Benchmark for CsCl-type LiTl

Formation energy: calculated: PET-OMAD-S (machine-learned potential) -0.265 eV/atom; DFT-PBEsol -0.258 eV/atom; DFT (LDA) -0.307 eV/atom; DFT-PBE -0.23 eV/atom; the RPA on formation and cohesion (on PBEsol's orbitals) -0.22 eV/atom; DFT-r2SCAN -0.251 eV/atom | measured: -53.6 kJ/mol, or -0.278 eV/atom (formation enthalpy, β-brass type, 298 K); -53.55 kJ/mol, or -0.2775 eV/atom (formation enthalpy, 293 K, quoted from Kubaschewski)
Lattice constant a: calculated: DFT-r2SCAN 3.453 Å; DFT-PBEsol 3.418 Å | measured: 3.42 Å (CsCl type); 3.431 Å (β-brass type, 300 K); 3.43 Å (cP2); 3.424 Å (CsCl type)
Volume: calculated: PET-OMAD-S (machine-learned potential) 19.93 Å³/atom; DFT-PBE 21.29 Å³/atom; MACE-MPA-0 (machine-learned potential) 21.05 Å³/atom; DFT-PBEsol 19.97 Å³/atom; DFT (LDA) 18.88 Å³/atom; DFT-r2SCAN 20.46 Å³/atom; r²SCAN+SOC 20.2 Å³/atom | measured: 20.32 Å³/atom (diffraction)